Simulation summary

Calculations on RbYS2 (R-3m, rhombohedral) with DFT-r2SCAN (remark: without LO-TO splitting) yield a highest zone-center phonon frequency of 274 cm-1.

With DFT-PBEsol, we obtain for YTaO4 (P4/nbm, tetragonal) a mean electron effective mass of 2.82 m_e.

Calculations on Cd4Zn2Se3Te3 (Cm, monoclinic) (uniaxial strain ε = -2.4% along [010]) with PET-OMAD-S+D3(BJ) (machine-learned potential) yield an energy relative to the unstrained cell of 2.414 meV/atom and a uniaxial stress, positive in tension of -1.129 GPa.

Calculations on NbZrO4 (P-4m2, tetragonal) with DFT-PBE yield a volume of 11.1 Å³/atom.

Calculations on β-Co with LAK yield a density of states at the Fermi level of 0.624 states/eV per atom, a mean Fermi velocity of 5.427 10⁵ m/s, a spin polarisation near the Fermi level of -60.51 %, a shear modulus (Hill average) of 93.96 GPa, a Young's modulus (Hill average) of 240.8 GPa and an elastic constant C11 of 241.3 GPa. As measured, Co (Fm-3m) has a Young's modulus of 199.7 GPa (β (fcc), 298 K) and a C11 of 225 GPa (298 K). As measured, Co (P63/mmc) has a shear modulus of 75 GPa.

With rev-vdW-DF2, we obtain for pyrite-type FeTe2 (remark: doubtful: the average over energy may be far from the value at the Fermi level itself, and can even change the other way) a density of states within about 0.4 eV of the Fermi level of 0.346 states/eV per atom.

With DFT-PBE, we obtain for fcc YH3 ((001)-plane biaxial strain: -2.4%) a density of states within about 0.2 eV of the Fermi level of 0.065 states/eV per atom.

With DFT-PBE, we obtain for zinc-blende ZnS (F-43m) (-3.6% biaxial strain in the (001) plane) a volume of 19.5 Å³/atom. In experiments on unstrained ZnS (F-43m), the volume is 19.78 Å³/atom (diffraction).

With DFT-PBEsol, we obtain for YAlO3 (R32, rhombohedral) a lattice constant a of 5.335 Å, a lattice constant c of 13.77 Å, a density of 4.812 g/cm³, a mean distance to the nearest neighbour of 2.007 Å and a shortest distance from Al to another atom of 1.966 Å. Experiment gives YAlO3 (perovskite, Pnma) a density of 5.37 g/cm³ (single crystal).

With DFT-r2SCAN, we obtain for WC-type VC (remark: doubtful: it includes the strain energy of another functional's geometry) an energy relative to the rocksalt structure of 403.3 meV/atom.

Calculations on Na2O (Pn-3m, cubic) (constrained to the Ag2O lattice) with DFT-PBEsol yield an elastic constant C11 of 47.19 GPa, an elastic constant C12 of 67.63 GPa and an elastic constant C44 of 7.86 GPa.

With DFT-PBEsol, we obtain for wurtzite SiGe a longitudinal speed of sound in a polycrystal of 6.321 km/s, a transverse speed of sound in a polycrystal of 3.787 km/s and an elastic Debye temperature of 448.9 K.